MnFeCo2Ni4 in Pmm2, Cu substituting for Co (next to 2 Co, 2 Fe, 2 Mn and 6 Ni), 12.5% Cu by PBEsol => density of states within about 0.4 eV of the Fermi energy 0.975 states/eV per atom, electron spin polarization in an energy window around E$_F$ -14.35 %, cell spin magnetic moment 42.68 μB, maximum spin magnetic moment on a single atom 3.019 μB
YB12 in Fm-3m by PBEsol => volume 8.0 Å3/atom [measured: volume 8.11 Å³/atom (diffraction)]